## 3C-silicon carbide in F-43m, cubic, under uniaxial strain of -0.5% in the [001] direction
HSE06@PBE results
theoretical energy gap: 2.20 eV
expt.: unstrained SiC (3C, F-43m): band gap = 2.36 eV (300 K)

## hexagonal indium nitride, (11-20) in-plane biaxial strain of +1%
PBEsol results
theoretical energy gap: 0.00 eV
expt.: unstrained InN (wurtzite, P63mc): band gap = 0.7 eV (298 K, approximate)

## Hg2TeS in Cm, monoclinic
B3LYP results
theoretical energy gap: 0.58 eV

## tungsten disulfide (WS2), isolated sheet
HSE06@PBE results
theoretical energy gap: 2.34 eV

## zirconium disulfide (ZrS2) in P-3m1, trigonal, (0001) in-plane biaxial strain of -1.5%
r²SCAN results
theoretical energy gap: 0.89 eV
expt.: unstrained ZrS2 (1T octahedral layered, P-3m1): band gap = 1.68 eV

## Rb2TeCl3Br3 in R3m
HSE06@PBE results
theoretical energy gap: 2.88 eV

## KEuHfCrO6 in F-43m, cubic
PBE+U results
theoretical energy gap: 0.00 eV

## Pb2SnTiO6 in Fm-3m, -1.5% biaxial strain in the (001) plane
r2SCAN+SOC results
theoretical energy gap: 2.70 eV

## ZrTiSi2 in P21/m, +1% biaxial strain in the (010) plane
PBE results
theoretical energy gap: 0.00 eV

## Hf2VSe6, isolated sheet, both in-plane lattice constants changed by -1.2%
WC results
theoretical energy gap: 0.00 eV

## bismuth vanadate (BiVO4) in P4/nbm, tetragonal, (001) in-plane biaxial strain of -2%
HSE06 results
theoretical energy gap: 2.27 eV

## GaSBr in Pmmn, orthorhombic
LDA results
theoretical energy gap: 1.27 eV